Simulation summary

Within PBEsol, Ga4P2SbAs (space group Cm) is found to have a unit cell dimension a of 14.85 Å, a unit-cell edge length b of 3.992 Å, a c of 6.909 Å, a mass density of 4.921 g/cm^3, an average nearest-neighbour interatomic distance of 2.408 Å and an interaxial angle β in the conventional cell of 117.6 degrees.

Within PBEsol, CdZnTe₂ (space group No. 156) is found to have a unit cell dimension a of 4.422 Å, a c of 7.324 Å, a mass density of 5.797 g/cm^3, an average nearest-neighbour interatomic distance of 2.679 Å, a min. Cd–1NN distance of 2.774 Å and a longest Cd bond length in the first coordination shell of 2.800 Å.

Within PBE, wolframite-type NiWO₄ (uniaxially strained by -1.2% along [100]) is found to have a unit cell dimension a of 4.559 Å, a unit-cell edge length b of 5.739 Å, a c of 4.977 Å, a mass density of 7.818 g/cm^3, an average nearest-neighbour interatomic distance of 1.896 Å and a min. Ni–1NN distance of 2.039 Å. When NiWO4 (P2/c) is measured, a = 4.599, b = 5.664, c = 4.91 Å (powder X-ray diffraction, on the paper's own axes).

Within PBE, VMo₂Si₆ (space group No. 69) ((100)-plane biaxial strain: +1.5%) is found to have a unit cell dimension a of 4.500 Å, a unit-cell edge length b of 7.973 Å, a c of 13.75 Å, a mass density of 5.539 g/cm^3, an average nearest-neighbour interatomic distance of 2.606 Å and a min. V–1NN distance of 2.609 Å.

Within rev-vdW-DF2, trigonal GeSb₄Te₇ is found to have a unit cell dimension a of 4.307 Å, a c of 23.60 Å, a mass density of 6.363 g/cm^3 and an average nearest-neighbour interatomic distance of 3.032 Å. In experiments on it, a = 4.21, c = 23.65 Å (hexagonal) and the density is 6.503 g/cm³ (trigonal, calculated from lattice parameters).

Within LDA, Ce₃Ga (space group No. 221) (at 1.5 GPa) is found to have a unit cell dimension a of 4.443 Å, a mass density of 9.275 g/cm^3, an average nearest-neighbour interatomic distance of 3.142 Å, a min. Ga–1NN distance of 3.142 Å, a longest Ga bond length in the first coordination shell of 3.142 Å and a dilatation ΔV/V of -2.010 %.

PdAg5Sn2 (space group Pmm2) (+1% biaxial strain in the (100) plane) was studied in PBE, where its unit cell dimension a equals 4.740 Å, its unit-cell edge length b equals 6.029 Å, its c equals 5.321 Å, its mass density equals 9.643 g/cm^3, its average nearest-neighbour interatomic distance equals 2.898 Å and its min. Pd–1NN distance equals 2.836 Å.

MgGd₃Ni₁₄ (space group No. 160) was studied in PBE+U, where its unit cell dimension a equals 4.920 Å and its c equals 35.86 Å.

InGaNAs (space group No. 6) (uniaxially strained by -1% along [010]) was studied in PBEsol, where its unit cell dimension a equals 6.084 Å, its unit-cell edge length b equals 3.624 Å, its c equals 6.700 Å, its mass density equals 6.149 g/cm^3, its average nearest-neighbour interatomic distance equals 2.143 Å and its min. Ga–1NN distance equals 1.980 Å.

LiNbO₂ (space group No. 194) was studied in r2SCAN, where its unit cell dimension a equals 2.903 Å, its c equals 10.44 Å, its mass density equals 5.748 g/cm^3, its average nearest-neighbour interatomic distance equals 2.118 Å, its min. Li–1NN distance equals 2.112 Å and its longest Li bond length in the first coordination shell equals 2.112 Å. As measured, it has a = 2.9, c = 10.46 Å (experimental value quoted from earlier work).

Within PBE, D03 Fe3Ga (space group Fm-3m) is found to have a unit cell dimension a of 5.757 Å, a mass density of 8.261 g/cm^3 and an average nearest-neighbour interatomic distance of 2.493 Å. When it is measured, a = 5.812 Å.

Al2AsSb (space group F-43m) was studied in PBEsol, where its unit cell dimension a equals 11.86 Å, its mass density equals 3.995 g/cm^3, its average nearest-neighbour interatomic distance equals 2.529 Å, its min. Al–1NN distance equals 2.496 Å and its longest Al bond length in the first coordination shell equals 2.638 Å.